{"formula": "rutile HfO2", "sg": "P42/mnm", "case": "+2% uniaxial strain along [110]", "xc": "PBEsol", "mean atomic volume [Å³/atom]": 12.7, "observed": "unstrained HfO2 (P21/c): volume = 11.53 Å³/atom (diffraction)"}
{"formula": "TaMo", "sg": "Pm-3m", "xc": "optB88-vdW", "remark": "without LO-TO splitting", "maximum zone-center phonon frequency (no LO-TO splitting) [cm^-1]": 219}
{"formula": "CdZn3O4", "sg": "P-43m", "xc": "TPSS", "remark": "doubtful: it includes the strain energy of another functional's geometry", "formation enthalpy [eV per atom]": -1.29}
{"formula": "Hf1 O6 Pb2 Sn1", "sg": "P4/mmm, #123", "case": "cell parameters taken from Pb2SnTiO6", "xc": "PBEsol", "remark": "doubtful", "electron band mass [m₀]": 0.26}
{"formula": "Cd6 Mg2 S3 Se5", "sg": "R3m, #160", "xc": "PET-OMAD-S (machine-learned potential)", "mean atomic volume [Å³/atom]": 20.8}
{"formula": "Si5 W3 Zr1", "sg": "Cm, #8", "xc": "LDA", "mean atomic volume [Å³/atom]": 14.6}
{"formula": "Cd3 Hg3 Se1 Te5", "sg": "Cm, #8", "xc": "Stillinger-Weber (force field)", "remark": "without LO-TO splitting", "maximum zone-center phonon frequency (no LO-TO splitting) [cm^-1]": 201}
{"formula": "TaSbO5", "sg": "I4mm", "case": "at 3 GPa", "xc": "PBE", "lattice parameter along the a axis [Å]": 5.306, "unit-cell parameter c [Å]": 9.124, "density [g cm⁻³]": 4.949, "average nearest-neighbour interatomic distance [Å]": 1.894, "minimum first-shell distance around O [Å]": 1.852, "d_max from O to its first coordination shell [Å]": 1.926}
{"formula": "C1 K4 Pb1 S1", "sg": "R3m, #160", "xc": "PET-OMat-S+D3(BJ) (machine-learned potential)", "mean atomic volume [Å³/atom]": 34.9}
{"formula": "F12 Li2 Ti1 W1", "sg": "R-3m, #166", "case": "+3% biaxial (0001) strain at constant perpendicular cell length", "xc": "PBE+D3(BJ)", "calculated direct gap E_g,dir [eV]": 2.858}
{"formula": "Co1 Pt1 W2", "sg": "Pmm2, #25", "xc": "r²SCAN", "mean density of states in a window of roughly ±0.2 eV centred on E_F [states/eV per atom]": 0.526, "average electron speed at the Fermi level [10⁵ m/s]": 4.835}
{"formula": "F5 Li1 Mg5 O3", "sg": "R3m, #160", "xc": "vdW-DF2", "electron band mass [m₀]": 0.46}
{"formula": "Li2 Nb1 O6 Sb1", "sg": "R-3, #148", "xc": "MACE-MPA-0 (machine-learned potential)", "bulk elastic modulus [GPa]": 132}
{"formula": "LaYRu4Sb4", "sg": "C2/m", "case": "+1.5% uniaxial strain along [001], other dimensions held", "xc": "PBE", "average nearest-neighbour interatomic distance [Å]": 2.758, "minimum first-shell distance around Ru [Å]": 2.576, "d_max from Ru to its first coordination shell [Å]": 2.609}
{"formula": "As1 H18 Na3 P2", "sg": "P-3m1, #164", "xc": "HSE06", "calculated direct gap E_g,dir [eV]": 1.548}
{"formula": "nickel", "sg": "Im-3m, #229", "xc": "PBEsol", "mean atomic volume [Å³/atom]": 10.4, "observed": "Ni (Fm-3m): volume = 10.94 Å³/atom (diffraction)"}